According to r²SCAN+rVV10, K3OI in Pm-3m has a density of 2.99 g cm⁻³, a decomposition energy ΔE_d (compound minus competing phases) of -4 meV/atom and an E_coh of 2.85 eV/atom.
According to r2SCAN, RbGaF4 in Pmmn has a computed smallest direct band-gap energy E_g,dir of 6.69 eV.
According to r2SCAN, ErMo2Al3Si in Fmm2 has a cell volume per atom of 16.4 Å^3/atom.
At the HSE06 level, BaHf2O5 in I4/mcm shows a computed band gap of 4.06 eV.
According to r2SCAN, Ti3V2Sn3 in P63/mcm has a ΔH_f of -0.29 eV/atom.
At the r²SCANh level, NaLiS in P-43m shows a computed smallest direct band-gap energy E_g,dir of 4.31 eV, a density of 1.80 g cm⁻³ and a decomposition energy ΔE_d (compound minus competing phases) of 56 meV/atom.
At the r2SCAN level, LiY2NiO6 in P21/c shows a magnetic moment per atom of 0.10 Bohr magnetons per atom.
At the r2SCAN level, KMnGe in P4/nmm shows a magnetic moment per atom of 1.33 Bohr magnetons per atom.
According to r²SCANh, Na2PdH4 in I4/mmm has a magnetic moment per atom of 0.00 Bohr magnetons per atom.
According to r²SCAN+U, LiCo2O4 in P2/m has a magnetic moment per atom of 0.00 Bohr magnetons per atom.
At the r2SCAN level, Y2Ir5B4 in Fmmm shows a cell volume per atom of 13.8 Å^3/atom.
According to r2SCAN, EuBi2 in I41/amd has a computed band gap of 0.00 eV.
According to G0W0 from r²SCAN, LaCuO3 in R-3c (start: r²SCAN) has a G0W0 quasiparticle band gap (r2SCAN starting point) of 1.13 eV, a smallest direct QP gap between same-spin bands from single-shot GW on r2SCAN of 1.65 eV, a CBM exchange splitting ΔE_ex (G₀W₀/r²SCAN) of 0.00 eV and a VBM spin splitting from G0W0 with an r2SCAN starting point of 0.00 eV.
According to r²SCAN+U, Ba2Ni3F15 in P1 has a cell volume per atom of 13.1 Å^3/atom.
According to r2SCAN, TaP in P-6m2 has a modulus of elasticity in shear of 132 GPa and a Young's modulus of 329 GPa.
At the r2SCAN level, CrIr2Pt in P3121 shows a ΔH_f of -0.25 eV/atom.
According to r2SCAN, MnCrF6 in R-3 has a density of 3.86 g cm⁻³, a decomposition energy ΔE_d (compound minus competing phases) of 29 meV/atom and an E_coh of 4.44 eV/atom.
At the r²SCAN+D4 level, GePH6Cl in R3m shows a cell volume per atom of 16.2 Å^3/atom.
According to r2SCAN, CuOsO2 in R-3m (nonmagnetic calculation) has a density of 9.63 g cm⁻³, an E_coh of 4.81 eV/atom and a DOS at the Fermi level of 0.974 per eV per atom.
According to a learned potential, on a structure that the potential relaxed and DFT didn't, Pr2Al2C3 in Pnnm has a volume after relaxation with a machine-learning interatomic potential instead of DFT of 15.59 Å^3/atom, a ΔE_f with both energy and relaxation from an ML potential instead of DFT of -0.236 eV/atom and a MLIP energy above competing phases (MLIP-relaxed structure, no DFT relaxation) of 137 meV/atom.
According to r²SCAN+U, Na2VBr2Cl2 in Cmmm has a current spin polarization P (maximized over direction) of 0.0 %, a maximal altermagnetic spin-splitting energy of 0.00 eV and an avg. altermagnetic splitting ΔE_avg of 0.000 eV.
At the PBE level, Ba2CuF6 in Cmce shows a density of 5.22 g cm⁻³, a decomposition energy ΔE_d (compound minus competing phases) of 12 meV/atom and an E_coh of 4.69 eV/atom.
According to r²SCAN+rVV10, TlSbTe2 in P-1 has a modulus of elasticity in shear of 11 GPa and a Young's modulus of 29 GPa.
According to r²SCAN+U, Bi2CoFeO6 in Cm has a cell volume per atom of 13.3 Å^3/atom.
At the r²SCAN with independent particles and HSE06's gap, where absorption reaches 1 per μm level, Rb4CO2(C2O4)2 in P2/m (gap: HSE06, wavelength: 589, thickness: 500) (remark: by direct transitions alone, 1.48 eV above the indirect gap) shows an E(α = 1 μm⁻¹) of 6.14 eV.
At the PBE level, LiB7 in Cmmm shows a ΔH_f of 0.04 eV/atom.
At the HSE06 level, cubic HfO2 in Fm-3m shows a computed smallest direct band-gap energy E_g,dir of 5.41 eV. Experiment gives HfO2 (monoclinic, P21/c) a smallest direct gap of 5.61 eV (powder, 300 K, diffuse reflectance).
At the r²SCAN+rVV10 level, scheelite-type NaIO4 in I41/a shows a computed smallest direct band-gap energy E_g,dir of 2.62 eV.
According to r²SCAN+U, Sr2CoRuO6 in Cmc21 has a maximum atomic magnetic moment μ_max of 1.49 μ_B, a μ_0M_s of 0.00 T and a ferromagnetic stabilization energy relative to the lowest competing magnetic order of -11 meV per magnetic atom.
According to r2SCAN, Sr2RuTcO6 in Cmcm has a cell volume per atom of 12.3 Å^3/atom.
At the PBE level, VReTcP in I-4 shows a ΔH_f of -0.46 eV/atom.
According to r2SCAN, ZnAl2S4 in I41/a has a density of 2.30 g cm⁻³ and an E_coh of 4.04 eV/atom. In the lab, ZnAl2S4 (wurtzite, P63mc) shows a density of 2.727 g/cm³ (calculated from lattice parameters).